crystal & symmetry & functional & remark & result & lab value \\
\hline
GaS & #12 & BEEF-vdW & - & average volume per atom 23.7 Å³/atom & GaS (P63/mmc): volume 21.57 Å³/atom (diffraction) \\
Mn₂Fe₂Pd₃Ni & #22 & SevenNet-0 (machine-learned potential) & doubtful: it relaxed to a cell whose proportions differ from the given one's by over 8% & average volume per atom 14.2 Å³/atom & - \\
Ti₄Co₃NiSi₄ & #6 & PET-OMat-S (machine-learned potential) & - & v_t (polycrystal) 4.023 km s⁻¹; Θ_D (elastic) 565.7 K & - \\
Ta5WRu6 & Immm & DFT (r2SCAN) & - & density of states N(E) averaged over approximately E_F ± 0.4 eV 0.506 states/eV per atom & - \\